Simulation summary

PbGeSi2O8 in Immm | PET-OMat-S (machine-learned potential) | cell volume per atom 10.0 Å³ per atom
Zn3Al in Pm-3m | DFT-HSE06 | cell volume per atom 15.7 Å³ per atom
thortveitite-type Ca2As2O7 in C2/m | MACE-MPA-0+D3(BJ) (machine-learned potential) | cell volume per atom 14.6 Å³ per atom
Ba3Mg2Cu2As4 in P-3m1 | PET-OMat-S+D3(BJ) (machine-learned potential) | cell volume per atom 25.4 Å³ per atom
DyRuAsO in P4/nmm | DFT-PBEsol | cell volume per atom 15.9 Å³ per atom; vs experiment: volume = 16.20 Å³/atom (295 K, diffraction)
Bi7SbSe12 in Pm | HSE06+D3(BJ) | cell volume per atom 26.4 Å³ per atom
CuAl2AsS2 in I-4m2 | DFT-PBEsol | cell volume per atom 19.6 Å³ per atom
CsRbLi2Te2 in P4mm | DFT-PBEsol | cell volume per atom 32.7 Å³ per atom
4H-ZnS in P63mc | PET-MAD-S 1.6 (machine-learned potential) | cell volume per atom 19.6 Å³ per atom; vs experiment: volume = 19.81 Å³/atom (4-layer polytype, diffraction)
CdBe7S5Se3 in P3m1, +0.5% (0001) biaxial strain | DFT-r2SCAN | cell volume per atom 16.8 Å³ per atom
Ag2ZnSiTe4 in I-42m | DFT-PBEsol | cell volume per atom 29.1 Å³ per atom
GaP in P42/mnm | DFT-r2SCAN | cell volume per atom 21.4 Å³ per atom; vs experiment: GaP (F-43m): volume = 20.24 Å³/atom (diffraction)
LaCu3Si in P4mm | MACE-MPA-0 (machine-learned potential) | cell volume per atom 17.4 Å³ per atom
Mg5CdSe6 in Cm | DFT-r2SCAN | cell volume per atom 26.7 Å³ per atom
Pb6CdSe7 in I4/mmm, -0.5% (110) biaxial strain | DFT-HSE06 | cell volume per atom 28.4 Å³ per atom
ZrNiCuSi2 in I-4m2, uniaxially strained by -2.4% along [100] | HISS | cell volume per atom 13.6 Å³ per atom
Na2V2Br5Cl in Amm2 | HISS (remark: not the ground state) | cell volume per atom 30.5 Å³ per atom
KHTe in P2_1/m | DFT-HSE06 | cell volume per atom 31.8 Å³ per atom
NiWO4 in P2/c, -0.75% biaxial strain in the (010) plane | r2SCAN+rVV10 (remark: not the ground state) | cell volume per atom 10.4 Å³ per atom; vs experiment: unstrained NiWO4 (P2/c): volume = 10.65 Å³/atom (diffraction)
Ba2Cd3AuGe4 in C222 | r2SCAN+SOC | cell volume per atom 24.3 Å³ per atom
W3S5Se in P3m1 | GFN1-xTB (tight binding) (remark: doubtful: it relaxed to a cell whose proportions differ from the given one's by over 8%) | cell volume per atom 17.2 Å³ per atom
Cd2GeSiSb4 in I-4, at a pressure of 3 GPa | DFT-PBEsol | cell volume per atom 28.8 Å³ per atom
BeAgAuSiS4 in I-4 | DFT-PBEsol | cell volume per atom 18.4 Å³ per atom
Pb4Cd2SeTe5 in P3m1 | PET-OMat-S (machine-learned potential) | cell volume per atom 32.2 Å³ per atom
Cu2GaAlOSe3 in P1 | SevenNet-0 (machine-learned potential) | cell volume per atom 19.3 Å³ per atom
BaRh2Cu in R-3m | DFT-PBEsol | cell volume per atom 22.1 Å³ per atom
RhSi2 in I4/mcm | DFT-r2SCAN | cell volume per atom 14.0 Å³ per atom
BaCoS2O8 in C2/m | LDA+U | cell volume per atom 13.0 Å³ per atom
Mg3TiPd4 in P4/mmm | mBEEF | cell volume per atom 15.7 Å³ per atom
Zn2Si in Fm-3m, +1% (001) biaxial strain | HSE12s | cell volume per atom 17.5 Å³ per atom
ZrS in P4/nmm, +1% (001) biaxial strain | PET-MAD-S 1.6 (machine-learned potential) | cell volume per atom 18.8 Å³ per atom; vs experiment: unstrained ZrS (P4/nmm): volume = 19.88 Å³/atom (diffraction)
rhombohedral WS2, uniaxially strained by +1.2% along [1-100] | rev-vdW-DF2 | cell volume per atom 18.1 Å³ per atom; vs experiment: unstrained WS2 (R3m): volume = 17.74 Å³/atom (diffraction)